LaMn2SiN in Cmcm, +1.5% uniaxial strain along [100], other dimensions held / PBEsol+DMFT / calculated band gap: 0.00 eV
Ba4SbTe2F in No. 139 / GGA-PBEsol / Voigt–Reuss–Hill shear modulus: 17.02 GPa / VRH-averaged elastic modulus E: 42.34 GPa / c11: 75.23 GPa / c12: 7.20 GPa / c13: 7.13 GPa
C38-type manganese aluminum germanide, uniaxial strain ∥ [100]: +0.5% / r²SCAN (remark: doubtful) / atomic volume: 14.9 Å³ per atom; vs lab value: unstrained MnAlGe (P4/nmm): volume 15.15 Å³/atom (diffraction)
Re5Ag3 in No. 35 / r2SCAN+SOC (remark: doubtful: it includes the strain energy of another functional's geometry) / formation energy: 0.47 eV per atom
Ca2SiSe4 in No. 65 / GGA-PBEsol / lowest optical-branch frequency at the BZ center (negative for an imaginary mode): 65.30 1/cm / reflectance at 589 nm: 24.29 % / refractive index at a wavelength of 589 nm: 2.902 / k at 589 nm: 0.327 / refractive index at a wavelength of 193 nm: 1.908 / k at 193 nm: 2.366
HoPo in I4/mmm, +3% biaxial strain in the (001) plane / PBEsol+SOC / calculated band gap: 0.00 eV
β-cristobalite-like carbon dioxide / Hartree-Fock / c33: 411.7 GPa / c44: 215.1 GPa / isotropic Poisson ratio (VRH): 0.156 / isotropic aggregate VP: 11.23 km/s / transverse sound velocity vt of the polycrystalline aggregate: 7.172 km/s / Debye characteristic temperature from elastic data: 1203 K; vs lab value: CO2 (Pa-3): Poisson's ratio 0.26 (80 K), longitudinal speed of sound 2.9 km/s (80 K, sound velocity measurement by Yamashita and Kato), transverse speed of sound 1.65 km/s (80 K, sound velocity measurement by Yamashita and Kato); CO2 (solid, Pa-3): Debye temperature 140 K (calorimetric, from low-temperature heat capacity)
Pd7Li3 in C2/m, on the lattice of Ni7Li3 / r²SCAN (remark: doubtful: a control may not isolate what it is meant to, or may not be quite as described) / electronic density of states near the Fermi level (within about 0.2 eV): 0.570 states/eV per atom
Mo6IrRh in No. 200 / GGA-PBEsol / atomic volume: 15.0 Å³ per atom
MgPt2Si2 in No. 63 / HSE (remark: doubtful: it includes the strain energy of another functional's geometry) / formation energy: -0.80 eV per atom
Hf4Fe3Pt in No. 47, ferromagnetic / r²SCAN / atomic volume: 16.3 Å³ per atom
Cd6Rh2Pt in No. 164 / GGA-PBEsol / atomic volume: 17.4 Å³ per atom